Computed values

When orthorhombic La4CuIn3 (space group Pmm2) (+1% axial strain in the [010] direction) is calculated with vdW-DF2, the N(E) within ~0.2 eV of E_F is 1.295 states/eV per atom.
When orthorhombic Li4CuNBrCl (space group Imm2) is calculated with r²SCAN (remark: without LO-TO splitting), the highest-frequency Γ mode without LO–TO splitting is 764 cm⁻¹.
We ran GAM on monoclinic Hf5S (space group C2/m) and found that its N(E) within ~0.2 eV of E_F is 1.019 states/eV per atom.
When unstrained GeO2 (P42/mnm) is measured, the volume is 9.22 Å³/atom (diffraction). When α-cristobalite GeO2 (space group P41212) (+2% biaxial strain in the (110) plane) is calculated with r²SCAN, the volume per atom is 15.1 A^3/atom.
We ran r²SCAN on V3Se (space group Pm-3n) (remark: without LO-TO splitting) and found that its highest-frequency Γ mode without LO–TO splitting is 321 cm⁻¹.
We ran r²SCAN on tetragonal B2CTe (space group I-42d) and found that its volume per atom is 11.5 A^3/atom.
When Ga3BAs4 (space group P-4m2) (on the lattice of Ga3BP4) is calculated with PET-MAD-S 1.6+D3(BJ) (machine-learned potential), the frequency of the lowest Γ-point optical mode (negative values denote imaginary frequencies) is 63.05 cm⁻¹.
When tetragonal InAlPAs (space group P-4m2) is calculated with r²SCAN, the density is 4.250 g/cc, the average nearest-neighbour interatomic distance is 2.475 angstrom, the lattice parameter a is 4.087 angstrom, the c is 11.59 angstrom and the mean bond length between the As site and its 4 nearest neighbours is 2.534 angstrom.
In the lab, unstrained CuNbO3 (C2/m) shows a smallest direct gap of 2.09 eV (powder, diffuse reflectance). We ran DD-RSH-CAM on CuNbO3 (space group C2/m) (-1.5% biaxial strain in the (100) plane) and found that its calculated minimum direct band gap is 3.104 eV.
As measured, unstrained CrSi2 (hexagonal C40, P6222) has a band gap of 0.4 eV (quoted from earlier experiments). We ran PBEsol on hexagonal CrSi2 (+1.5% axial strain in the [11-20] direction) and found that its calculated VBM–CBM gap is 0.32 eV.
We ran r²SCAN on Al2HfO5 (space group C2/c) and found that its static dielectric constant κ is 16.9.
Experiment gives HfGeO4 (I41/a) a volume of 10.34 Å³/atom (diffraction). When orthorhombic HfGeO4 (space group Pmmm) is calculated with PBEsol, the volume per atom is 11.1 A^3/atom.
We ran PBEsol on tetragonal BaNbAuAs2 (space group I-4m2) and found that its resistivity–mean free path product in the basal plane is 21.66 10⁻¹⁶ Ω m², its c-axis resistivity–mean free path product is 28.05 10⁻¹⁶ Ω m², its Poisson's ratio (Voigt–Reuss–Hill average) is 0.328, its polycrystalline longitudinal sound velocity is 3.526 km s⁻¹, its v_t (polycrystal) is 1.785 km s⁻¹ and its Θ_D (elastic) is 209.0 K.
When tetragonal Zr2Ti3VC6 (space group P4/mmm) is calculated with PBEsol (remark: without LO-TO splitting), the highest-frequency Γ mode without LO–TO splitting is 727 cm⁻¹.
In experiments on unstrained AlAs (F-43m), the band gap is 2.13 eV (indirect). When B8 AlAs (uniaxial strain ∥ [0001]: +2%, transverse dimensions constant) is calculated with BEEF-vdW, the calculated VBM–CBM gap is 0.00 eV.
When trigonal ordered AlAs0.5Sb0.5 (space group P3m1) (-0.5% (0001) biaxial strain) is calculated with PBEsol, the ΔE vs. the undeformed cell is 0.560 meV atom⁻¹ and the mean biaxial stress (tension positive) is -0.681 GPa.